First-principles data

LDA predicts that Cd₂SiS₄ (I4̄2m, no. 121) has an average volume per atom of 22.9 Å³ per atom.

rev-vdW-DF2 gives Zr₂Hf₂GeSi (C2, no. 5) an average volume per atom of 19.3 Å³ per atom.

r²SCAN gives β-silicon nitride (P6₃/m, no. 176) (P = 6 GPa) an average volume per atom of 10.2 Å³ per atom. Experimentally, Si3N4 (P63/m) at ambient pressure has a volume of 10.39 Å³/atom (150 K, diffraction).

r²SCAN+SOC predicts that Ca2H2O2ClBr (P3m1) has an average volume per atom of 16.6 Å³ per atom.

vdW-DF-C09 gives Mg4STe2Se (Pm) an average volume per atom of 29.2 Å³ per atom.

LDA gives zinc metagermanate (ZnGeO₃) (Amm2, no. 38) an average volume per atom of 13.8 Å³ per atom.

HSE gives Co₃WTi₄ (P4/mmm, no. 123) an average volume per atom of 13.6 Å³ per atom.

PET-MAD-S 1.6+D3(BJ) (machine-learned potential) gives As₂S₂Se (R3̄m, no. 166) an average volume per atom of 21.1 Å³ per atom.

r²SCAN predicts that Cu₃Zn (Fm3̄m, no. 225) has an average volume per atom of 11.9 Å³ per atom.

B1WC gives Al₄PAsSb₂ (I4̄2m, no. 121) an average volume per atom of 24.9 Å³ per atom.

GGA-PBEsol predicts that Cu₂Pt₃Ca (P6/mmm, no. 191) has an average volume per atom of 16.6 Å³ per atom.

LDA+SOC predicts that AlGaNAs (P3m1, no. 156) has an average volume per atom of 16.1 Å³ per atom.